Compound & Symmetry & Case & Functional & Remark & Computed energy band gap [eV] & experimental value \\
\hline
anti-Ruddlesden–Popper Ca4As2O & I4/mmm & +1.5% biaxial strain in the (100) plane, other dimensions held & DD-r²SCANH & - & 2.24 & - \\
CoPdSi2 & P4mm & - & r2SCAN & - & 0.00 & - \\
AtIBr$_2$ & Cmc2$_1$, orthorhombic & external pressure of 2 GPa & HSE06+D3(BJ) & - & 0.97 & - \\
HfLaSbO$_6$ & P312, trigonal & - & PBEsol0 & - & 5.82 & - \\
zirconium monotelluride & P-6m2, hexagonal & - & HSE06 & - & 0.00 & - \\
Ag$_3$Au$_2$ & Immm, orthorhombic & [010]–[100] shear strain: +1.8% & PBEsol & - & 0.00 & - \\
Ag$_5$Cd$_4$ & I4/mmm, tetragonal & - & PBEsol & - & 0.00 & - \\
BaIn$_2$CaCl$_6$ & R3, rhombohedral & - & PBEsol & - & 3.49 & - \\
Ba2CoLiN & P4/mmm & - & r²SCAN+rVV10 & - & 0.00 & - \\
SnPt$_4$Zr$_4$GeSi$_2$ & Pm, monoclinic & uniaxial strain ε = -1.2% along [001] & evGW@r²SCAN & - & 1.53 & - \\
Bi$_2$PbS$_4$ & R-3m, rhombohedral & - & GW (G0W0@r²SCAN) & - & 1.21 & - \\
beta-manganese(II) pyrovanadate & - & (001) plane strained biaxially by -0.8% & HSE06 & - & 2.56 & unstrained Mn2V2O7 (beta, monoclinic thortveitite-like, C2/m): band gap = 1.75 eV (powder, UV-vis diffuse reflectance) \\
TaIr3O8 & R-3 & - & rev-vdW-DF2 & - & 0.00 & - \\
Cr$_2$ScGe$_2$ & I4/mmm, tetragonal & - & HSE06 & - & 0.00 & - \\
Cd$_5$BeTe$_6$ & P3m1, trigonal & (11-20) plane strained biaxially by +2.4% & HSE06 & - & 1.39 & - \\
Pt3TeSe3S2 & Cm & -4.5% biaxial strain in the (010) plane & optB86b-vdW & - & 0.00 & - \\
ZrHfSr$_2$Sb$_4$ & P2/m, monoclinic & - & PBEsol & - & 0.00 & - \\
Cd$_5$FeY & P4/mmm, tetragonal & (110) plane strained biaxially by +1.6% & PBEsol & not the ground state & 0.00 & - \\
1T-HfSe2 & P-3m1 & - & HSE06+D3 & - & 1.14 & band gap = 1.13 eV \\
Ti$_3$SiB & Cmcm, orthorhombic & external pressure of 2 GPa & HSEsol & - & 0.00 & - \\
C$_6$H$_{16}$O$_{14}$ & P-1, triclinic & external pressure of 8 GPa & LDA & - & 5.36 & - \\
Ga$_3$In$_5$Te$_4$Se$_4$ & P3m1, trigonal & external pressure of 6 GPa & rev-vdW-DF2 & doubtful: the gap is so narrow that the bands may be crossed or inverted & 0.13 & - \\
dimagnesium germanide & P-62m, hexagonal & - & HSE06 & - & 0.00 & Mg2Ge (Fm-3m): band gap = 0.57 eV (optical indirect gap) \\
Al$_5$IrCoTa & P2, monoclinic & Pmm2 ordering & OFR2 & - & 0.00 & - \\
W$_3$NbSe$_8$ & Pmm2, orthorhombic & - & rev-vdW-DF2 & - & 0.00 & - \\
Sr$_3$C & Cmme, orthorhombic & external pressure of 0.5 GPa & HSE06 & - & 0.00 & - \\
IrRuNb$_2$O$_8$ & Imm2, orthorhombic & (001) plane strained biaxially by +1% & PBEsol+DMFT & - & 0.38 & - \\
Au$_8$Hf & I4/mmm, tetragonal & - & PBEsol & - & 0.00 & - \\
U & Cmcm & - & PBEsol+SOC & - & 0.00 & band gap = 0 eV (a metal, no gap) \\
MoSr$_3$O$_6$ & C2/m, monoclinic & external pressure of 5 GPa & evGW@r²SCAN & - & 4.60 & - \\
aluminium trichloride & R-3, rhombohedral & constrained to the CoCl$_3$ lattice & HSEsol & - & 6.59 & - \\
Cd$_2$OTe & I-42d, tetragonal & (100) plane strained biaxially by +1.5% & EV93 & - & 0.16 & - \\